Calculated properties

Na2H(OH) (Pmmn) was studied in HSE06 hybrid DFT, where its calculated band gap equals 5.38 eV.
orthorhombic BaIn$_2$Br$_4$ (Pmmn) was studied in r²SCAN+rVV10, where its calculated band gap equals 1.68 eV.
Within HSE06 hybrid DFT, monoclinic TeSe$_5$ (C2) is found to have a calculated band gap of 1.01 eV.
triclinic LaBr$_3$(ClO$_2$)$_2$ (P$\bar{1}$) was studied in HSE06 hybrid DFT, where its calculated band gap equals 2.30 eV.
Within DD-RSH-CAM with spin-orbit coupling, chalcopyrite CuGaSe$_2$ is found to have a calculated band gap of 1.80 eV. As measured, it has a band gap of 1.7 eV (chalcopyrite, 298 K).
Within HSE06 with spin-orbit coupling, orthorhombic Tl$_2$GeI$_4$ (P2$_1$2$_1$2) is found to have a calculated band gap of 2.46 eV.
Within HSE06 hybrid DFT, TlIn3Br4 (Pmmn) is found to have a calculated band gap of 1.70 eV.
cubic Zn$_6$SnO$_8$ (Fm$\bar{3}$m) was studied in evGW0, where its calculated band gap equals 3.56 eV.
Within HSE06 hybrid DFT, triclinic CsAu(IO$_3$)$_4$ (P1) is found to have a calculated band gap of 3.53 eV. Experimentally, CsAu(IO3)4 (C2) has a band gap of 2.6 eV.
CoF2 (Fm-3m) was studied in HSE06 hybrid DFT, where its calculated band gap equals 5.64 eV.
Within HSE06+D3, tetragonal HgIn$_2$Se$_4$ (P$\bar{4}$m2) is found to have a calculated band gap of 0.69 eV. In experiments on HgIn2Se4 (I-4), the band gap is 1.58 eV (experimental column of Table 2).
Ba3BiBr3 (Pm-3m) was studied in HSE06 hybrid DFT, where its calculated band gap equals 1.48 eV.
Within HSE06 hybrid DFT, tetragonal ordered K$_{0.5}$Na$_{0.5}$NbN$_2$ (I$\bar{4}$) is found to have a calculated band gap of 3.44 eV.
Within HSE06 hybrid DFT, tetragonal NbCuP$_2$ (I$\bar{4}$2d) is found to have a calculated band gap of 0.00 eV.
triclinic Rb$_2$Se$_2$O$_5$ (P1) was studied in GW (G0W0@r²SCAN), where its calculated band gap equals 6.51 eV.
Within r²SCAN+rVV10, rhombohedral PbHgSb$_2$Te$_4$ (R$\bar{3}$m) is found to have a calculated band gap of 0.00 eV.